Calculated properties

Task: estimate the LAK result for cubic Sc<sub>4</sub>PS<sub>3</sub> in Pm-3m (remark: doubtful: it includes the strain energy of another functional's geometry).
Answer: energy of mixing from ScS and ScP in the Fm-3m structure -43.06 meV/atom

Q: What does r2SCAN give for cubic MoZn<sub>4</sub> in Im-3m?
A: The energy of formation is 0.6 eV per atom.

Q: What does PET-OMat-S (machine-learned potential) give for hexagonal CdSc<sub>4</sub>C<sub>2</sub>S in P-6m2?
A: The energy of formation is -0.9 eV per atom.

Q: What does r2SCAN give for Nb2IrCo3 in R-3m (remark: without LO-TO splitting)?
A: The top optical phonon is 344 cm⁻¹.

Q: What does HSE06 give for trigonal NbSi<sub>4</sub>C<sub>5</sub> in P3m1?
A: The volume is 11 Å³ per atom.

Task: estimate the r²SCAN+D3(BJ)-ATM result for BaGa2O4 in I41/a (remark: without LO-TO splitting).
Answer: top optical phonon 672 cm⁻¹

Q: What does r²SCAN+D3(BJ) give for monoclinic Rb<sub>2</sub>Na<sub>3</sub>LiH<sub>6</sub> in C2?
A: The mean electronic relative permittivity is 2.855 and the long-wavelength refractive index (mean over directions) is 1.690.

Q: What does r2SCAN give for tetragonal Y<sub>2</sub>CuO<sub>2</sub> in I4/mmm?
A: The density of states within about 0.2 eV of the Fermi level is 0.198 states/eV per atom.

Task: estimate the r2SCAN result for rhombohedral TlAsF<sub>6</sub> in R-3 (+3% biaxial strain in the (11-20) plane, other dimensions held).
Answer: energy relative to the unstrained cell 3.568 meV/atom and mean in-plane stress, positive in tension 1.130 GPa

Task: estimate the DD-RSH-CAM+SOC result for LaAgOSe in P4/nmm (+2% uniaxial strain along [001], other dimensions held).
Answer: theoretical smallest direct gap 2.420 eV

Task: estimate the LDA result for orthorhombic GaAl<sub>3</sub>N<sub>2</sub>As<sub>2</sub> in Cmm2.
Answer: theoretical band gap 0.0 eV

Task: estimate the evGW0@r²SCAN result for tetragonal CsRbGeBr<sub>4</sub> in I4mm (-1% biaxial strain in the (110) plane).
Answer: theoretical band gap 2.4 eV

Q: What does PBEsol+DMFT give for monoclinic TaTiGe<sub>2</sub>Si<sub>2</sub> in C2?
A: The theoretical band gap is 0.0 eV.

Task: estimate the rev-vdW-DF2 result for tetragonal La<sub>3</sub>YSc<sub>4</sub>Sb<sub>4</sub> in I4mm.
Answer: theoretical band gap 0.0 eV

Task: estimate the PBEsol result for orthorhombic LiAl<sub>2</sub>TaO<sub>6</sub> in Pnnm.
Answer: volume 10 Å³ per atom

Q: What does HSE06 give for TaPt2Cu in Pmmm?
A: The energy of formation is -0.6 eV per atom.

Q: What does HSE06 give for tetragonal GaAl<sub>2</sub>N<sub>3</sub> in I4/mmm (-2.4% biaxial strain in the (001) plane, other dimensions held)?
A: The theoretical smallest direct gap is 5.585 eV.
Experiment gives GaAl2N3 (alloy, P63mc) a band gap of 4.87 eV (film, optical transmittance and reflectance).

Task: estimate the PBEsol result for orthorhombic GaAlBSb<sub>3</sub> in Imm2.
Answer: lowest optical phonon at the zone centre (negative if imaginary) 51.17 cm⁻¹, mean lattice thermal conductivity at 300 K 19.62 W/(m K) and mean lattice thermal conductivity at 300 K with a single isotope of each element 20.22 W/(m K)

Task: estimate the r2SCAN result for monoclinic SrCa<sub>3</sub>Se<sub>8</sub> in P2.
Answer: energy of formation -1.5 eV per atom

Q: What does EAM (force field) give for cubic Pd<sub>3</sub>Ag in Pm-3m (-2.25% biaxial strain in the (001) plane) (remark: without LO-TO splitting)?
A: The top optical phonon is 214 cm⁻¹.

Q: What does PBEsol give for HfCoZn in Cmcm (+1.5% uniaxial strain along [100], other dimensions held)?
A: The density of states within about 0.2 eV of the Fermi level is 0.542 states/eV per atom, the energy relative to the unstrained cell is 2.493 meV/atom and the uniaxial stress, positive in tension is 3.606 GPa.

Task: estimate the r²SCAN+D3(BJ) result for monoclinic KNa<sub>2</sub>PO<sub>3</sub>S in Cm (-1.5% biaxial strain in the (001) plane, other dimensions held).
Answer: mean electronic relative permittivity 2.671 and long-wavelength refractive index (mean over directions) 1.634

Q: What does PBEsol+SOC give for CaCoPtO6 in P312 (on the lattice of CaIrPtO6)?
A: The net moment is 0.3 μB per atom.

Task: estimate the r²SCAN+SOC result for tetragonal MgMo<sub>2</sub>Pt<sub>3</sub> in P4/mmm (remark: doubtful: the average over energy may be far from the value at the Fermi level itself, and can even change the other way).
Answer: density of states within about 0.2 eV of the Fermi level 0.680 states/eV per atom

Q: What does r2SCAN give for rhombohedral Al<sub>4</sub>BAs<sub>3</sub>Sb<sub>2</sub> in R3m?
A: The lattice constant a is 4.051 Å, the lattice constant c is 50.02 Å, the density is 4.113 g/cm³ and the mean distance to the nearest neighbour is 2.413 Å.

Q: What does LAK give for tetragonal ZrOS in P4/nmm?
A: The volume is 14 Å³ per atom.
As measured, ZrOS (P213) has a volume of 15.40 Å³/atom (diffraction).

Q: What does r2SCAN give for rhombohedral Mg<sub>2</sub>TiGeO<sub>6</sub> in R3?
A: The theoretical band gap is 3.7 eV.

Task: estimate the PBEsol result for LaMn2Ge2 in Fmmm.
Answer: volume 17 Å³ per atom

Q: What does PBEsol give for trigonal MoTi<sub>2</sub>SiC<sub>4</sub> in P3m1?
A: The density of states within about 0.2 eV of the Fermi level is 0.317 states/eV per atom, the shear modulus (Hill average) is 55.56 GPa, the Young's modulus (Hill average) is 152.3 GPa, the elastic constant C11 is 285.2 GPa, the elastic constant C12 is 158.9 GPa and the elastic constant C13 is 147.4 GPa.

Q: What does r2SCAN give for A15 V<sub>3</sub>As in Pm-3n?
A: The lattice constant a is 4.704 Å, the density is 7.265 g/cm³ and the mean distance to the nearest neighbour is 2.422 Å.
When V3As (Pm-3n) is measured, a = 4.75 Å (A15).

Task: estimate the BLYP result for C40 CrSi2 in P6222 (-1% biaxial strain in the (0001) plane) (remark: without LO-TO splitting).
Answer: top optical phonon 428 cm⁻¹
As measured, unstrained CrSi2 (P6422) has a highest zone-centre phonon of 456 cm⁻¹ (single crystal, 295 K, circularly polarised Raman).

Q: What does PBEsol give for rhombohedral PbB<sub>2</sub>SnO<sub>6</sub> in R-3?
A: The lowest optical phonon at the zone centre (negative if imaginary) is 83.37 cm⁻¹, the mean electronic relative permittivity is 4.043, the long-wavelength refractive index (mean over directions) is 2.011 and the birefringence (extraordinary less ordinary index) is -0.105.